Simulation summary

Crystal; Space group; System; Functional; Remark; Result; observed
Ba2MoWO6; Fm-3m; -; DFT-HSE06; -; "average DOS within approximately ±0.2 eV of the Fermi level 0.123 states/eV per atom; spin polarization near EF -100 %; maximum spin magnetic moment on a single atom 2.104 μB"; -
YbFeO3 orthoferrite; -; -; DFT-PBEsol; -; "length of lattice vector a 5.409 Å; b-axis lattice constant 7.361 Å; c 5.146 Å; crystallographic density Dx 8.977 g cm⁻³; avg. NN distance rNN 1.982 Å"; a = 5.557, b = 7.57, c = 5.231 Å (powder XRD, on the paper's own axes), density 8.35 g/cm³ (orthorhombic)
Ti4B3C; Pm-3m; -; DFT-PBEsol; -; cell volume per atom 10.9 Å^3/atom; -
HgAt2; I-42d; -; DFT (LDA); -; "elastic stiffness coefficient c13 12.13 GPa; elastic stiffness coefficient c33 18.54 GPa; elastic stiffness coefficient c44 9.49 GPa; Poisson's ratio (Voigt–Reuss–Hill average) 0.307; longitudinal wave velocity of the polycrystalline aggregate 1.665 km/s; polycrystalline shear wave velocity 0.879 km/s"; -
Cu4Se3; I41/amd; -; MACE-MPA-0 (machine-learned potential); -; lowest optical phonon frequency at Γ (imaginary shown as negative) -50.30 1/cm; -
C8H12Cl4N4O2V2; P-1; -; r2SCAN+D3(BJ); -; longest center-to-vertex distance in the Cl coordination polyhedron 2.396 Å; -
Br; Cmce; -; QSGW; -; calculated band gap 4.28 eV; -
AgCu2In4; R-3m; -; DFT-PBEsol; -; "elastic stiffness coefficient c33 128.9 GPa; elastic stiffness coefficient c44 33.96 GPa; Poisson's ratio (Voigt–Reuss–Hill average) 0.345; longitudinal wave velocity of the polycrystalline aggregate 3.664 km/s; polycrystalline shear wave velocity 1.784 km/s; Debye temperature from elastic wave velocities 218.8 K"; -
Cr4Al23; P63/mmc; -; SevenNet-0 (machine-learned potential); -; "GH 20.88 GPa; VRH-averaged elastic modulus E 58.12 GPa; elastic stiffness coefficient c11 119.3 GPa; elastic stiffness coefficient c12 74.81 GPa; elastic stiffness coefficient c13 72.23 GPa; elastic stiffness coefficient c33 130.2 GPa"; -
AuInGeSe2S2; C2; +0.8% uniaxial strain along [100]; GLLB-SC; doubtful; reciprocal of the direction-averaged inverse hole effective mass 0.407 m_0; -
Nb3Hf2Ta3C8; P2/m; -; DFT-r2SCAN; without LO-TO splitting; highest phonon wavenumber at q = 0 (without LO–TO splitting) 705 1/cm; -
In5GaP5As; P3m1; -; PET-OMAD-S (machine-learned potential); without LO-TO splitting; highest phonon wavenumber at q = 0 (without LO–TO splitting) 349 1/cm; -
Ti6CSe2; C2/m; -1.2% biaxial strain in the (001) plane; DFT-r2SCAN; -; "longest center-to-vertex distance in the Ti coordination polyhedron 2.668 Å; out-of-plane strain normal to (001) 1.092 %"; -
Co3AgCu3; Imm2; -; PET-OMat-S (machine-learned potential); without LO-TO splitting; highest phonon wavenumber at q = 0 (without LO–TO splitting) 266 1/cm; -
LaHfSbO6; P312; -; PBEsol0; -; "strong optical absorption onset E_onset at 10 μm⁻¹ 6.633 eV; reflectance (589 nm) 9.006 %; refractive index n (λ = 589 nm) 1.858; absorption index k at 589 nm 0.000; refractive index n (λ = 193 nm) 2.328; absorption index k at 193 nm 0.055"; -
SnGe5C2; Pmm2; -; PBEsol+SOC; -; calculated band gap 0.00 eV; -
CeOI2; R3m; -; MS0; doubtful; electron effective mass m* 7.46 m_0; -
GeBi2Te4; R-3m; +1% biaxial strain in the (10-10) plane; vdW-DF-C09; -; calculated band gap 0.46 eV; unstrained GeBi2Te4 (R-3m): band gap 0.23 eV
gamma-PbGe4O9; -; +1.2% uniaxial strain along [100]; DFT-HSE06; -; calculated minimum vertical band gap 5.407 eV; -
TaMnPd6; P4/mmm; -; DFT-r2SCAN; -; "average DOS within approximately ±0.2 eV of the Fermi level 0.283 states/eV per atom; spin polarization near EF 19.29 %; GH 86.73 GPa; VRH-averaged elastic modulus E 225.4 GPa; elastic stiffness coefficient c11 272.0 GPa; elastic stiffness coefficient c12 150.9 GPa"; -
HfRu2Cu; P4/mmm; -; LAK; -; cell volume per atom 15.2 Å^3/atom; -
Rh2Mg3; P-3m1; -; DFT-r2SCAN; -; average DOS within approximately ±0.2 eV of the Fermi level 0.348 states/eV per atom; -
Li2SnF6; P321; +2% biaxial strain in the (10-10) plane; DFT-r2SCAN; -; electron effective mass m* 0.78 m_0; -
BaTl2Se2O8; R-3m; -; DD-r2SCANH; -; calculated minimum vertical band gap 7.074 eV; -